ordered AlAs₀.₅P₀.₅ (P3m1, No. 156), (11-20) slab, 7.9 Å film by DFT (PBE) => average distance from each atom to its closest neighbor 2.374 Å, slab thickness between the outermost nuclei 6.577 Å, separation of the closest pair of atoms 2.322 Å
PdAg₂ZnAl₄ (Amm2, No. 38), (010) slab, 7.4 Å film by DFT (PBEsol) => WF 4.2 eV
wurtzite AlN (P6₃mc, No. 186), O_N, 1 in 18 by r2SCAN meta-GGA (remark: doubtful) => total spin magnetic moment of the cell 0.481 Bohr magnetons, largest on-site spin moment 0.030 Bohr magnetons
CsKZnS₂O₆ (R3m, No. 160) by DFT (PBE) => cell volume per atom 17 Å^3/atom
orthorhombic PtSi, (010) slab, 9.1 Å film by AM05 (remark: doubtful: the result may have an error that comes from the set-up or the analysis) => D(E) averaged from about 0.4 eV below to about 0.4 eV above EF 0.451 states/eV per atom
ordered Mg₀.₅Zn₀.₅O (R-3m, No. 166), neutral Zn_Mg, 28-atom cell, from the pure elements by DFT (PBE) (remark: doubtful: it includes the strain energy of another functional's geometry) => formation energy E_f 2.9 eV
Co₄HfZrSi₄ (C2/m, No. 12), (010) slab, 3.7 Å film by PW91 (remark: doubtful: it includes the strain energy of another functional's geometry) => surface energy σ 2.5 J/m2
Ga₃BP₃Sb (Pmm2, No. 25), Si_P (site 3 of 3), 1 in 12 by DFT-LDA => substitution energy 0.4 eV
SnSi₂Ge₃ (P3m1, No. 156) by r2SCAN meta-GGA => D(E) averaged from about 0.4 eV below to about 0.4 eV above EF 0.054 states/eV per atom
In₃P₂As (P3m1, No. 156), (11-20) slab, 8.4 Å film by WC => electron affinity χ 4.0 eV
ordered In₀.₅Al₀.₅Sb (P-4m2, No. 115), Cd_In, under -2.25% of biaxial strain in the (001) plane, 25% Cd by DFT (PBEsol) => lattice parameter along the a axis 4.372 Å, c-axis length 6.511 Å, mean distance between the dopant and its 4 nearest neighbours 2.751 Å, volume change per atom 0.272 %
Li₂TaNbO₆ (R3, No. 146) by DFT (PBEsol) => low-frequency dielectric constant 41
diamond cubic Si (Fd-3m) by B3LYP => calculated band gap Eg 1.9 eV; vs experimental value: band gap 1.11 eV (cubic)
LiNbO3-type ZnGeO3 (R3c), (11-20) surface, 5.1 Å film by DFT (PBE) => ionization energy 6.8 eV
Ga2Al3Sb5 (Imm2), (100) surface, 6.5 Å film by PET-OMat-S (machine-learned potential) => surface energy σ 0.5 J/m2
rock-salt ThAs by HSE06 hybrid DFT => calculated band gap Eg 0.0 eV
Li3AlGa2O6 (C2/m) by DFT (PBEsol) => orientationally averaged effective hole mass (harmonic average) 1.617 m₀, shear modulus (VRH average) 88.33 GPa, E_VRH 218.5 GPa, highest Γ-point phonon frequency of the simulation cell 603.2 1/cm, ΔH_mix relative to LiAlO₂ (R-3m) and LiGaO₂ (R-3m) 7.138 meV per atom, polycrystalline Poisson's ratio ν (Hill average) 0.237
SrAgNiAs₂ (I-4m2, No. 119), (100) slab, 6.4 Å film by PET-OMat-S (machine-learned potential) => surface energy σ 0.6 J/m2
InVO3 (Pnma), (001) surface, 7.8 Å film by DFT (PBEsol) => surface energy σ 1.0 J/m2
K₂Bi₂SnS₆ (P-31m, No. 162) by DFT-LDA => Debye characteristic temperature from elastic data 221.3 K
TiW₂ (P-3m1, No. 164), (0001) slab, 8.2 Å film by DFT-LDA => WF 3.8 eV
Y₂CH₂ (P-3m1, No. 164) by r2SCAN meta-GGA => lattice parameter along the a axis 3.665 Å, c-axis length 6.001 Å; vs experimental value: a = 3.656, c = 5.997 Å (diffraction)
MgCuClBr3 (Cm), sheet, 2 layers by PBE+D3(BJ) => magnetic moment per atom 0.2 μB/atom
Pb₄SnSe₄Te (R3m, No. 160), (11-20) slab, 4.3 Å film by DFT (PBE) => electron affinity χ 3.3 eV
InAlPAs (R3m, No. 160), (11-20) slab, 6.1 Å film by DFT (PBEsol) => electron affinity χ 4.9 eV
ordered AlP₀.₅Sb₀.₅ (R3m, No. 160), (11-20) slab, 8.3 Å film by DFT (PBE) => average distance from each atom to its closest neighbor 2.441 Å, slab thickness between the outermost nuclei 7.337 Å, separation of the closest pair of atoms 2.346 Å
YPb₃ (Pm-3m, No. 221), (111) slab, 11.3 Å film by r2SCAN meta-GGA => calculated band gap Eg 0.0 eV; vs experimental value: bulk YPb3 (L1_2, Pm-3m): band gap 0 eV (a metal, no gap)
Sc₄AlGa₃O₁₂ (R3, No. 146) by DFT (PBEsol) => ΔH_mix relative to ScAlO₃ (R32) and ScGaO₃ (R32) 0.014 meV per atom
ordered HfSe₁.₅S₀.₅, isolated sheet by HSEsol => electron affinity χ 5.0 eV
In2Al2P3As (Cm), neutral In vacancy (site 2 of 2), under +0.5% of biaxial strain in the (001) plane (on the ordered crystal's own axes), 48-atom cell by r2SCAN meta-GGA (remark: doubtful: the moment doesn't fit the electron count, so bands are partly filled on this k-mesh) => total spin magnetic moment of the cell 2 Bohr magnetons, largest on-site spin moment 0.373 Bohr magnetons
CoPdTe4 (P2/m) by DFT-LDA => lattice parameter along the a axis 5.134 Å, cell parameter along the b axis 3.840 Å, c-axis length 6.775 Å
rock-salt ZrC (Fm-3m), (001) surface, 11.8 Å film by DFT-LDA => WF 4.2 eV; vs experimental value: ZrC (Fm-3m): work function 3.8 eV